Simulation summary

alpha-silver gallate in #166 by vdW-DF3-opt2 → elastic constant C33 416 GPa, elastic constant C44 15.5 GPa, elastic constant C66 75.4 GPa
distorted inverse spinel lithium copper vanadate by BLYP (remark: it relaxed far from the starting structure) → lattice constant a 5.559 Å, lattice constant b 5.609 Å, lattice constant c 11.439 Å; vs measured: a = 5.648, b = 5.786, c = 8.694 Å (single crystal, 1.6 K, single-crystal neutron diffraction, on the paper's own axes)